Computed values

Calculations on trigonal zinc germanium nitride (ZnGeN₂) [P3m1, No. 156] with GGA-PBE yield a mean atomic volume of 12.0 Å³ per atom. In the lab, ZnGeN2 (Pna21) shows a volume of 11.40 Å³/atom (diffraction).

Calculations on Pb2ZrTiO6 [Amm2] with r²SCAN yield a unit cell dimension a of 7.974 angstrom, a cell parameter along the b axis of 5.803 angstrom, a unit cell dimension c of 5.969 angstrom, a volumetric mass density of 7.810 g cm⁻³ and a mean nearest-neighbour (NN) spacing of 2.017 angstrom.

With LDA, we obtain for tetragonal Sb₂TiAlO₆ [I4/m, No. 87] (pressure: 12 GPa) a mean atomic volume of 10.2 Å³ per atom.

With GGA-PBEsol, we obtain for monoclinic ZrTi₃O₈ [P2, No. 3] (pressure: 10 GPa) a computed min. direct gap of 2.890 eV.

With r²SCAN, we obtain for orthorhombic manganese silicon nitride (MnSiN₂) [Pna2₁, No. 33] (ε_biax = +1% in the (010) plane) a unit cell dimension a of 5.289 angstrom, a cell parameter along the b axis of 6.399 angstrom, a unit cell dimension c of 5.126 angstrom, a volumetric mass density of 4.252 g cm⁻³, a mean nearest-neighbour (NN) spacing of 1.833 angstrom and a d_min(N–first shell) of 1.739 angstrom. Experiment gives MnSiN2 (orthorhombic wurtzite-derived (beta-NaFeO2 type), Pna21) a = 5.266, b = 6.519, c = 5.073 Å (295 K, Pna21 setting, synchrotron powder XRD, on the paper's own axes). Experiment gives unstrained MnSiN2 (β-NaFeO2 type, Pna21) a density of 4.22 g/cm³ (directly measured, not X-ray).

With GGA-PBEsol, we obtain for monoclinic yttrium(III) oxide (Y₂O₃) [P2₁/m, No. 11] a volumetric mass density of 5.584 g cm⁻³, a mean nearest-neighbour (NN) spacing of 2.241 angstrom, a unit cell dimension a of 9.033 angstrom, a cell parameter along the b axis of 3.363 angstrom, a unit cell dimension c of 9.218 angstrom and a β (conventional cell) of 106.4 °. When Y2O3 (cubic, Ia-3) is measured, the density is 5.03 g/cm³ (X-ray density).

Calculations on trigonal TaVN₂ [P3m1, No. 156] (pressure: 3 GPa) with GGA-PBEsol yield a computed bandgap energy of 0.00 eV.

With MACE-MPA-0 (machine-learned potential), we obtain for hexagonal HfSiC₂ [P6₃mc, No. 186] (remark: doubtful: it relaxed to a cell whose proportions differ from the given one's by over 8%) an E_f of -0.04 eV per atom.

With PET-OMat-S (machine-learned potential), we obtain for orthorhombic NbTi₃Si₈ [Pmm2, No. 25] a mean atomic volume of 14.6 Å³ per atom.

With r²SCAN+rVV10, we obtain for hcp Co [P63/mmc] a net magnetization of 1.73 μB per atom. In experiments on it, the saturation moment per atom is 1.7 μB (bulk).

Calculations on orthorhombic CsBaNiO₃ [Cmce, No. 64] with r²SCAN yield a net magnetization of 0.00 μB per atom.

Calculations on rock-salt CsCl [Fm-3m] with GW (G0W0 from PBE) yield a computed min. direct gap of 7.606 eV. Measurements on CsCl (Pm-3m) find a band gap of 8.3 eV.

Calculations on cubic aluminum antimonide (AlSb) [F4̄3m, No. 216] with GGA-PBE yield a computed min. direct gap of 1.281 eV. In experiments on it, the smallest direct gap is 2.2 eV (zincblende, 300 K).

With MACE-MPA-0 (machine-learned potential), we obtain for rhombohedral ScInAl₂O₆ [R3, No. 146] a mean atomic volume of 10.5 Å³ per atom.

With MACE-MPA-0 (machine-learned potential), we obtain for rhombohedral WMoN₂ [R3, No. 146] (ε_biax = +1.2% in the (112̄0) plane) an energy difference ΔE with respect to the unstrained lattice of 7.346 meV atom⁻¹ and an average in-plane normal stress (+ tensile, − compressive) of 9.690 GPa.

With GGA-PBE, we obtain for GeSiN2O [Cc] (+3% biaxial strain in the (001) plane, other dimensions held) a mean nearest-neighbour (NN) spacing of 1.724 angstrom, a d_min(O–first shell) of 1.651 angstrom and a maximum first-shell bond length around oxygen of 1.804 angstrom.

With rev-vdW-DF2, we obtain for orthorhombic Cr₂OSeBr₂ [Pmm2, No. 25] a mean atomic volume of 20.6 Å³ per atom.

Calculations on cubic NaBaCeAsO₆ [F4̄3m, No. 216] (ε_biax = -4.5% in the (001) plane) with GGA-PBEsol (remark: without LO-TO splitting) yield a highest Γ-point phonon frequency of 873 cm⁻¹.

With GGA-PBE, we obtain for wurtzite zinc telluride (uniaxial [0001] strain of -1%) an energy difference ΔE with respect to the unstrained lattice of 0.623 meV atom⁻¹ and a longitudinal stress in uniaxial tension (+) or compression (−) of -0.675 GPa.

Calculations on orthorhombic Ag₂NiGeO₄ [Pmm2, No. 25] (ε_biax = +1% in the (001) plane) with GGA-PBEsol yield a unit cell dimension a of 2.875 angstrom, a cell parameter along the b axis of 3.801 angstrom, a unit cell dimension c of 8.607 angstrom, a volumetric mass density of 7.258 g cm⁻³, a mean nearest-neighbour (NN) spacing of 2.018 angstrom and a d_min(O–first shell) of 1.858 angstrom.

With r²SCAN, we obtain for orthorhombic AlMo [Cmmm, No. 65] a mean atomic volume of 15.1 Å³ per atom.

Calculations on tetragonal Hf₂ZrTiS₈ [I4̄2m, No. 121] with HSE06 yield a computed min. direct gap of 1.636 eV.

Calculations on cubic Li₃In [Fm3̄m, No. 225] (keeping the Li₃Hg lattice) with revPBE yield a C44 of 34.28 GPa, a ν_VRH of 0.276, a polycrystalline longitudinal sound velocity of 4.459 km s⁻¹, a speed of sound (shear waves, polycrystal) of 2.481 km s⁻¹ and a Debye temperature (elastic) of 320.2 K.

With PET-OMat-S (machine-learned potential), we obtain for orthorhombic NbTi₃O₈ [Immm, No. 71] (ε_biax = -0.5% in the (001) plane) an energy difference ΔE with respect to the unstrained lattice of 0.887 meV atom⁻¹ and an average in-plane normal stress (+ tensile, − compressive) of -2.665 GPa.

With GGA-PBE, we obtain for orthorhombic In₂SbAs [Pmm2, No. 25] a mean atomic volume of 32.7 Å³ per atom.

Calculations on monoclinic TiSi₂O₆ [C2, No. 5] with PET-OMat-S (machine-learned potential) yield a mean atomic volume of 15.4 Å³ per atom.

Calculations on hexagonal Ni₂In [P6₃/mmc, No. 194] with GGA-PBEsol yield a mean atomic volume of 13.5 Å³ per atom. In the lab, Ni2In (P63/mmc) shows a volume of 13.56 Å³/atom (diffraction).

Calculations on VNbSiN [R3m] (at 4.5 GPa) with r²SCAN yield a N(E) within ~0.2 eV of EF of 0.906 states/eV per atom and a ⟨vF⟩ of 3.051 10⁵ m/s.

Calculations on orthorhombic CaMg₂Mn₂O₇ [Cmc2₁, No. 36] with PBE+U yield a mean atomic volume of 10.4 Å³ per atom.

With GW (G0W0 from PBEsol), we obtain for B1 potassium chloride a computed min. direct gap of 8.037 eV. In the lab, KCl (Fm-3m) shows a band gap of 8.5 eV (NaCl structure, approximate value).

With r²SCAN, we obtain for trigonal lanthanum scandate (LaScO₃) [P3m1, No. 156] (remark: doubtful: it includes the strain energy of another functional's geometry) an E_f of -3.59 eV per atom.

Calculations on tetragonal HfZr₂CrN₄ [P4mm, No. 99] with GGA-PBE (remark: not the ground state) yield a N(E) within ~0.2 eV of EF of 0.350 states/eV per atom, a spin polarization near EF of 13.59 % and a largest local magnetic moment (spin contribution) of 2.777 μ_B.